Simulation summary

PdAuIn (R-3m) by SevenNet-0 (machine-learned potential) (remark: doubtful: the cell is unstable against strain in DFT) → C44 7.10 GPa, ν (Hill average) 0.456, longitudinal sound velocity vl (polycrystalline) 2.819 km/s, transverse elastic wave velocity in the polycrystal 0.805 km/s, Debye temperature from elastic constants 100.1 K
GdB4 (P4/mbm) by HSE06 → DOS near EF (about ±0.4 eV) 0.097 states/eV per atom, spin polarisation in the vicinity of the Fermi level -9.15 %, highest spin moment of any atom 7.023 Bohr magnetons [experimental value: ordered moment = 7.14 μB (single crystal, for Gd, low temperature, 11B-enriched, spherical neutron polarimetry)]
Pt2Cu (P63/mmc), (0001)-oriented surface, 19.7 Å thick by PBEsol (remark: doubtful) → DOS near EF (about ±0.2 eV) 1.046 states/eV per atom
HfSe3 (P21/m) by MS1 → theoretical band gap 0.6 eV [experimental value: band gap = 1.02 eV]